Calculated properties

According to r²SCAN, Fe₅Sn in P3̄m1 has a minimum anti-site pair energy of 0.18 eV.
At the PBEsol level, FeSi-type chromium monogermanide shows a maximum local moment m_max of 0.70 Bohr magnetons, a magnetization of 0.33 T, an abs(P(EF)) of 28 % and a min(E_non-FM) − EFM of 5 meV per magnetic atom.
At the r²SCAN level, the TiAl₂ (1 3 1) surface in Cmmm shows a H adsorption energy (r2SCAN) of -0.85 eV.
According to r2SCAN+rVV10, Na₂HgSiTe₄ in I4̄2m has a crystallographic density Dx of 5.58 g/cc, an E_hull (compound itself excluded from the hull) of 26 meV per atom and a cohesive energy per atom of 2.75 eV/atom.
At the r²SCAN level, SrZr₈Nb₇C₁₆ in P1̄ shows a cell volume per atom of 12 Å3/atom.
At the r²SCAN level, MnFeSi in P3m1 shows a bulk elastic modulus of 179 GPa.
At the r2SCAN+U level, Ni2SiO4 in Fd-3m shows a cell volume per atom of 9 Å3/atom. As measured, it has a volume of 9.30 Å³/atom (296 K, diffraction).
At the RPBE level, the (21-30) surface of delta-AuSn in P63/mmc shows a γ_surf of 0.4 J m⁻².
At the r2SCAN+rVV10 level, CuGa₃₁Sb₈As₂₄ in R3m shows a shear modulus G of 37 GPa and an elastic modulus (E) of 94 GPa.
At the a search for surface states (r2SCAN) level, Ga₃O₃(PO₄) in R3m (remark: a learned potential puts a cut that couldn't be used 0.56 J/m² lower) shows a theoretical intrusion of empty surface bands into the bulk gap of 0.47 eV and a theoretical extension of filled surface states into the gap from the valence band edge of 1.06 eV.
According to r²SCAN, the YMoN₃ (1 1 1) surface in Pna2₁ (remark: may be polar) has a γ_surf of 1.5 J m⁻².
According to r²SCAN, boron subarsenide (B₆As) has a heat of formation of -0.2 eV/atom.
According to r2SCAN+U+rVV10, the (10-14) surface of NiGe(BO3)2 in R-3 has a γ_surf of 1.2 J m⁻².
At the r²SCAN level, Mn₃GaC in Pm3̄m shows a cell volume per atom of 13 Å3/atom. Experiment gives Mn3GaC (Pm-3m) a volume of 11.83 Å³/atom (diffraction).
According to r²SCAN, Nb4GaGeC2 in P-6m2 has a heat of formation of -0.6 eV/atom.
According to r²SCAN, Rh₅Pb₃ in Pbam has a crystallographic density Dx of 13.73 g/cc, an E_hull (compound itself excluded from the hull) of 127 meV per atom, a cohesive energy per atom of 4.45 eV/atom and an electronic density of states at the Fermi level N(EF) of 0.61 per eV per atom.